Li3AgS2 (Ibam), (112) surface | r²SCAN | surface energy γ: 0.58 J/m2
magnesium molybdenum nitride MgMoN2 (P6_3/mmc) | TASK | theoretical TASK band gap indirectness (E_dir − Eg): 0.98 eV
Pr3Mo2N6 (I4/mmm) | r²SCAN | ΔHf: -1.17 eV atom⁻¹
half-Heusler TiPdSn | r2SCAN+rVV10 | cell volume per atom: 19.4 Å^3/atom
MgZn2N2 (P-3m1) | an optimally tuned hybrid (PBE-based) | tuned short-range exact-exchange admixture: 17.4 % | Wannier spread Ω of the orbital used for tuning: 1.66 Å²
Hg2ZnTe2S (Cmc2_1) | r2SCAN+rVV10 | cell volume per atom: 28.9 Å^3/atom
potassium silicide K4Si23 (Pm-3n) | r2SCAN, Reuss's bound at 300 K | bulk modulus in the Reuss approximation at room temperature from the r2SCAN meta-GGA: 76.5 GPa; vs measured: bulk modulus = 86 GPa (clathrate, 298 K, XRD)
strontium palladium antimonide SrPd2Sb2 (P4/nmm) | r²SCAN | median-to-maximum ratio of the plasma frequencies along the three principal axes: 1 | solar absorptance of a flat surface: 39 % | visible light transmittance of a film 10 nm thick: 57 % | plasmonic quality factor −ε1/ε2 at 633 nm: 0.87 | spectral reflectance at 633 nm: 62 % | reflectivity difference ΔR between polarisations at λ = 633 nm: 4 points
indium selenide In6Se7 (P2_1/m), temperature: 600, bands: hse06, doping: 19 | Boltzmann transport with scattering in proportion to the density of states (r2SCAN's bands fitted to HSE06's, with spin-orbit coupling) | Seebeck coefficient at 600 K and an electron concentration of 10¹⁹ cm⁻³ (scattering rate proportional to the DOS): -173 μV/K | thermopower at 600 K for 10¹⁹ cm⁻³ hole doping with a scattering rate proportional to the density of states: 189 μV/K
NaCaBe2(BO3)2F (Cc) | r2SCANh | ΔHf: -2.97 eV atom⁻¹
GaC3NH12 (R3m), (40-41) face | r2SCAN+rVV10 | surface energy γ: 0.13 J/m2
barium niobium oxide Ba2NbO4 (I4/mmm) | r²SCAN | shear modulus: 55 GPa | Young's modulus E: 143 GPa
hafnium nickel rhodium boride Hf2Ni2Rh4B (I4/mmm), (112) face | r²SCAN | surface energy γ: 2.68 J/m2
CdAl4Sb4S (R3m), (11-20) surface | r²SCAN | surface energy γ: 0.58 J/m2
sodium thallium sulfide NaTlS3 (Cm) | r2SCAN+rVV10 | ΔHf: -0.51 eV atom⁻¹
YTa3O9 (P21/m) | MS2 | mass per unit volume: 8.52 g/cc
potassium tin antimonide K2SnSb (Pbcm) | r²SCAN | mass per unit volume: 3.68 g/cc | E_compound − E_competing phases: -13 meV atom⁻¹ | energy of cohesion: 2.38 eV atom⁻¹ | density of states at the Fermi level: 0.16 per eV per atom
Mg3Pd4Bi intermetallic (R-3m), wavelength: 633, thickness: 10 | GGA-PBEsol | CIE b*: 4 | C*: 5 | solar absorptance of a flat surface: 36 % | visible light transmittance of a film 10 nm thick: 34 % | hyperbolic bandwidth: 0.00 eV | reflectivity difference ΔR between polarisations at λ = 633 nm: 3 points
MgTiV(PO4)3 (R3c), temperature: 300 | Boltzmann equation in the hybrid HSE06 | mean frequency-normalised phonon linewidth at room temperature from HSE06 Boltzmann transport: 2.32 % | coherence fraction κC/κL at room temperature (HSE06, BTE): 21.52 %
indium selenide InSe3 (P1) | r2SCAN+rVV10 | ΔHf: -0.36 eV atom⁻¹
yttrium gold oxide YAuO2 (P6_3/mmc), (21-30) face | r²SCAN | surface energy γ: 0.97 J/m2
CdSb2O6 (P-31m) | Boltzmann equation in r2SCAN | proportion of κL due to wave-like phonon tunnelling at room temperature (Boltzmann equation, r2SCAN): 2.10 % | anisotropy factor κ_lat(max)/κ_lat(min) at room temperature from the BTE with the r2SCAN meta-GGA: 2.02 | minimum principal component of κph(300 K) from the BTE at the r²SCAN level: 5.78 W/(m·K) | mean relative phonon linewidth at room temperature (BTE, r2SCAN): 1.05 % | avg. lattice thermal conductivity (LTC) at room temperature with the r2SCAN meta-GGA: 9.71 W/(m·K)
Cs2Pd2Sn intermetallic (R-3m) | r2SCAN+rVV10 | mass per unit volume: 4.75 g/cc | E_compound − E_competing phases: 21 meV atom⁻¹ | energy of cohesion: 3.10 eV atom⁻¹ | density of states at the Fermi level: 0.65 per eV per atom
AgGa2AsSe2 (I-4m2) | r2SCAN+rVV10 | lattice contribution to the thermal conductivity along a at room temperature (Boltzmann transport, r2SCAN functional): 2.23 W/(m·K) | lattice thermal conductivity along the b axis at room temperature (BTE, r2SCAN): 2.23 W/(m·K) | lattice thermal conductivity along [001] at room temperature obtained by solving the BTE with r2SCAN force constants: 0.77 W/(m·K) | MFP below which phonons contribute 50% of κ_lat at room temperature (r²SCAN, BTE): 9.7 nm | direction-averaged phonon thermal conductivity of the isotopically pure crystal at room temperature from the Boltzmann transport equation with r2SCAN: 1.76 W/(m·K) | 4ph scattering rate Γ_4ph normalised by the total rate for heat-carrying modes at room temperature (BTE with r2SCAN force constants): 25.8 %
Hf6NiSb2 (P-62m) | the Boltzmann equation for a metal (on r2SCAN's electron-phonon coupling, with PBEsol's spin-orbit correction) | electron MFP at room temperature (r²SCAN, incl. SOC correction if any): 4.2 nm | intrinsic (phonon-limited) resistivity ρe-ph at room temperature (r²SCAN plus SOC correction, if any): 46.20 uOhm cm | line resistivity at 8 nm linewidth and 300 K (square cross-section, r2SCAN with any spin-orbit coupling correction): 20.3 uOhm cm | Drude relaxation time at room temperature: 9.9 fs | ρ_max/ρ_min over directions (r2SCAN, SOC-corrected where applicable): 13.29 | ρph(300 K) along the best-conducting direction (r2SCAN, SOC-corrected where applicable): 17.72 uOhm cm
ordered Mo2Ga0.5Al0.5C (P-6m2), (10-11) face | r²SCAN | surface energy γ: 2.04 J/m2
iron cobalt silicide Fe8Co2Si (C2/m), double counting: fixed, bands: r2scan, kelvin: 600 | r2SCAN+DMFT at 600 K with a fixed double counting, paramagnetic, with an assumed rate for phonons | ρ_DMFT(600 K): 89 uOhm cm | thermopower at 600 K from DMFT: -0.4 μV/K
KAsO3 (P2_12_12_1) | r²SCAN | cell volume per atom: 17.6 Å^3/atom; vs measured: KAsO3 (P21/c): volume = 17.18 Å³/atom (100 K, diffraction)
terbium bismuth telluride Tb5BiTe5 (C2/m), (101) face | r2SCAN+rVV10 | electron work function: 3.51 eV
Ra4OF6 (P4_2/nmc) | r²SCAN | ε∞ (r2SCAN): 2.45
cesium zinc bromide CsZnBr3 (C2/m) | HSE06, on the structure from r2SCAN+rVV10, of the electrons alone, at long wavelengths | Δn (HSE06): 0.059 | HSE06 refractive index: 1.717
lanthanum bismuth selenide La3BiSe6 (Cmc2_1) | r²SCAN | static relative permittivity: 18.0